Superconducting temperature, by material and method

rock-salt SnAs (Fm-3m)
- calculated, isotropic Eliashberg theory in r²SCAN: 1.6 K
- calculated, PBEsol + SOC: 0.79 K
- calculated, anisotropic Eliashberg theory in r²SCAN: 1.7 K
- calculated, r²SCAN, by Allen and Dynes formula: 1.8 K
- calculated, r²SCAN: 1.6 K
- expt.: 3.5 K (NaCl structure)
- expt.: 3.65 K

YRu4B4 (I41/acd)
- calculated, GGA-PBEsol: 6.3 K
- calculated, PBEsol, by Allen and Dynes formula: 7.4 K
- calculated, PBEsol, by McMillan's formula: 7.2 K
- expt.: 1.4 K

SnMo6S8 Chevrel phase
- calculated, anisotropic Eliashberg theory in PBEsol: 9.6 K
- expt.: 12 K (Chevrel phase, rhombohedral, approximate value)
- expt.: 11.8 K (Chevrel phase)

A15 Nb3Os
- calculated, isotropic Eliashberg theory in r²SCAN: 1.7 K
- calculated, anisotropic Eliashberg theory in r²SCAN: 1.8 K
- expt.: 1.05 K

NiAs-type PtBi
- calculated, r²SCAN, by McMillan's formula: 0.84 K
- calculated, PBEsol + SOC, by Allen and Dynes formula: 0.86 K
- calculated, r²SCAN: 0.74 K
- calculated, Eliashberg theory (on r²SCAN's linear response, with PBEsol's spin-orbit correction), by isotropic Eliashberg theory: 1 K
- calculated, PBEsol + SOC: 0.75 K
- expt.: 1.21 K (B8_1)
- expt.: 1.24 K

NbPS (Immm)
- calculated, isotropic Eliashberg theory in r²SCAN: 3.5 K
- calculated, anisotropic Eliashberg theory in r²SCAN: 5.6 K
- expt.: 12 K
- expt.: 13 K
- expt.: 12.5 K (orthorhombic)

A15 W3Si (Pm-3n)
- calculated, r²SCAN, by McMillan's formula: 1 K
- calculated, PBEsol + SOC: 0.86 K
- calculated, PBEsol + SOC, by McMillan's formula: 0.96 K
- calculated, PBEsol + SOC, by Allen and Dynes formula: 0.97 K
- calculated, r²SCAN: 0.9 K
- expt.: 1.2 K (A15)

potassium-intercalated graphite (KC8)
- calculated, r²SCAN, by Allen and Dynes formula: 2.5 K
- calculated, r²SCAN, by McMillan's formula: 2.5 K
- calculated, r²SCAN: 1.5 K
- expt.: 0.14 K
- expt.: 0.145 K

SrAuSi3 (I4mm)
- calculated, PBEsol + SOC: 0.54 K
- calculated, PBEsol + SOC, by Allen and Dynes formula: 0.69 K
- calculated, r²SCAN: 1.3 K
- calculated, Eliashberg theory (on r²SCAN's linear response, with PBEsol's spin-orbit correction), by isotropic Eliashberg theory: 1.2 K
- calculated, isotropic Eliashberg theory in r²SCAN: 1.3 K
- expt.: 1.6 K (BaNiSn3 type, polycrystal, zero magnetic field, electrical resistivity)
- expt.: 1.54 K (by magnetisation and transport measurements, on a polycrystal)

blue gold (AuIn2)
- calculated, PBEsol + SOC, by Allen and Dynes formula: 0.14 K
- calculated, r²SCAN: 0.16 K
- calculated, PBEsol + SOC: 0.12 K
- calculated, r²SCAN, by McMillan's formula: 0.2 K
- calculated, r²SCAN, by Allen and Dynes formula: 0.21 K
- expt.: 0.2 K (C1 (CaF2 type))
- expt.: 0.21 K

LiRhGa2 (Fm-3m)
- calculated, isotropic Eliashberg theory in PBEsol: 3.5 K
- calculated, anisotropic Eliashberg theory in PBEsol: 3.7 K
- expt.: 2.4 K (by heat capacity and magnetic susceptibility, on a polycrystal)

YIrSi (Pnma)
- calculated, Eliashberg theory (on r²SCAN's linear response, with PBEsol's spin-orbit correction), by isotropic Eliashberg theory: 0 K
- expt.: 2.7 K